Computed values

orthorhombic As₂MgP₂Ru₆ in Amm2, No. 38, (001) biaxial strain, ε = +2% / GGA-PBE / unit-cell parameter a: 3.708 Å / lattice constant b: 7.203 Å / unit-cell parameter c: 12.23 Å / density ρ: 8.566 g/cm^3 / mean nearest-neighbour (NN) spacing: 2.444 Å / minimum first-shell distance around Mg: 2.826 Å
Pt2PdNiSi4 in Pm / GGA-PBE / minimum first-shell distance around Si: 2.365 Å / distance from Si to its farthest first-shell neighbor: 2.881 Å
InGaN2 in R-3m / GGA-PBEsol / unit-cell parameter a: 3.138 Å / unit-cell parameter c: 15.45 Å / density ρ: 8.035 g/cm^3 / mean nearest-neighbour (NN) spacing: 2.189 Å / minimum first-shell distance around Ga: 2.154 Å / distance from Ga to its farthest first-shell neighbor: 2.154 Å
rhombohedral ordered Sc₀.₅In₀.₅N in R3̄m, No. 166, (112̄0) biaxial strain, ε = +3% / GGA-PBEsol (remark: doubtful) / strain-induced change in total energy: 26.02 meV per atom
Ruddlesden–Popper Li₂Nb₂O₇Sr in Cmcm, No. 63, uniaxial strain ∥ [010]: -1% / GGA-PBEsol / effective mass of electrons: 0.45 m₀
monoclinic NiO₈Te₃Zn in C2, No. 5 / PBE+U / ΔHf: -1.53 eV/atom
HfSi2O6 in C222, on the lattice of GeSi2O6 / HSE06@PBE / computed electronic band gap: 6.32 eV
HfSTe in R3m / PBE+D3(BJ) / DOS within ~0.2 eV of EF: 0.352 states/eV per atom / mean carrier speed at the Fermi energy: 2.090 10⁵ m/s / VRH shear modulus G: 12.11 GPa / Young's modulus (Voigt–Reuss–Hill average): 32.36 GPa / elastic stiffness constant C11: 75.63 GPa / elastic stiffness constant C12: 45.39 GPa
rhombohedral Ir₃La in R3̄m, No. 166 / PET-OMat-S (machine-learned potential) / atomic volume: 18.8 Å3/atom
W3TaSi5 in Cm / optB88-vdW / ΔHf: -0.08 eV/atom
monoclinic hexavanadium tridecaoxide (V₆O₁₃) in C2/m, No. 12, (001) biaxial strain, ε = -1% / CHGNet 0.3.0 (machine-learned potential) / atomic volume: 12.0 Å3/atom [experiment: unstrained V6O13 (C2/m): volume = 11.49 Å³/atom (diffraction)]
hexagonal bismuth tellurochloride (BiTeCl) in P6₃mc, No. 186, (0001) biaxial strain, ε = +1% / PBE+D3(BJ) / strain-induced change in total energy: 1.008 meV per atom / avg. in-plane stress (+ = tension): 0.513 GPa
monoclinic ordered Ti₀.₇₅Zr₀.₂₅N in C2/m, No. 12 / DFT-LDA / DOS within ~0.2 eV of EF: 0.389 states/eV per atom
orthorhombic ordered Sn₀.₅Ge₀.₂₅Si₀.₂₅ in Pmm2, No. 25, +2% biaxial strain in (001), no Poisson relaxation / DFT-LDA (remark: without LO-TO splitting) / ω_max(Γ): 326 cm⁻¹
orthorhombic GeSiTa in Fdd2, No. 43 / PET-MAD-S 1.6 (machine-learned potential) / ΔHf: -0.31 eV/atom
perovskite-type Mn4C in Pm-3m, -2% biaxial strain in the (111) plane / optB86b-vdW (remark: doubtful) / DOS within ~0.2 eV of EF: 0.822 states/eV per atom / spin polarization near the Fermi level: 48.03 % / largest atomic spin magnetic moment: 3.048 μB / strain-induced change in total energy: 11.68 meV per atom / avg. in-plane stress (+ = tension): -9.019 GPa
SrMn2Si2 in P4mm / PET-OMat-S (machine-learned potential) (remark: without LO-TO splitting) / ω_max(Γ): 379 cm⁻¹
monoclinic GeSb₄SnTe₈ in P2/m, No. 10 / r²SCAN / atomic volume: 30.7 Å3/atom
hexagonal ordered Hf₀.₅Zr₀.₅N in P6̄m2, No. 187, uniaxial strain ∥ [0001]: +2.4% / GGA-PBE / DOS within ~0.2 eV of EF: 0.316 states/eV per atom / strain-induced change in total energy: 10.12 meV per atom / uniaxial stress (+ tensile, − compressive): 11.35 GPa
trigonal Al₂GaP₃ in P3m1, No. 156 / PET-OMat-S+D3(BJ) (machine-learned potential) / atomic volume: 20.2 Å3/atom
MoSeTe, nanosheet, uniaxial strain of -3% parallel to the shortest primitive vector / Stillinger-Weber (force field) / strain-induced change in total energy: 8.832 meV per atom / 2D uniaxial stress σ (positive in tension): -2.786 N/m
tetragonal GeIn₂Lu in P4/mmm, No. 123 / GGA-PBEsol / lowest optical phonon frequency at Γ (imaginary shown as negative): 51.41 cm⁻¹
LaAlSi2O7 in C2 / vdW-DF-cx (remark: doubtful: it includes the strain energy of another functional's geometry) / ΔHf: -3.08 eV/atom
Ba3Ti2PbO9 in Cmmm / GGA-PBEsol / atomic volume: 13.6 Å3/atom
orthorhombic Ba₃O₉Ti₂Zr in Pmm2, No. 25, uniaxial strain ∥ [001]: +2% / GGA-PBEsol / atomic volume: 13.6 Å3/atom
orthorhombic dicobalt phosphide, uniaxial strain ∥ [001]: -0.75% / SevenNet-0 (machine-learned potential) / strain-induced change in total energy: 0.343 meV per atom / uniaxial stress (+ tensile, − compressive): -1.330 GPa
monoclinic CGeSiSn in Cm, No. 8, (001) biaxial strain, ε = +3% / PET-MAD-S 1.6 (machine-learned potential) / atomic volume: 19.0 Å3/atom
Pb2RuNbO6 in P4/mcc / r²SCAN (remark: doubtful: it includes the strain energy of another functional's geometry) / total energy with respect to the I4/m-ordered phase: 15.01 meV per atom
trigonal SSeTi in P3m1, No. 156, same cell size and shape as SnSSe / PBE+D3(BJ) / mean nearest-neighbour (NN) spacing: 2.531 Å / average distance from the Ti site to its 6 nearest neighbors: 2.560 Å
monoclinic MoSi₈Ti₄W₃ in Pm, No. 6 / GGA-PBEsol / atomic volume: 14.2 Å3/atom
monoclinic Al₂BGa₃N₆ in Cm, No. 8, at 2 GPa / GGA-PBEsol / distance from B to its farthest first-shell neighbor: 1.773 Å / ΔV/V: -0.933 %
hexagonal Ba₃NaO₉Ru₂ in P6₃/mmc, No. 194 / GGA-PBE (remark: not the ground state) / atomic volume: 14.8 Å3/atom [experiment: volume = 14.40 Å³/atom (293 K, diffraction)]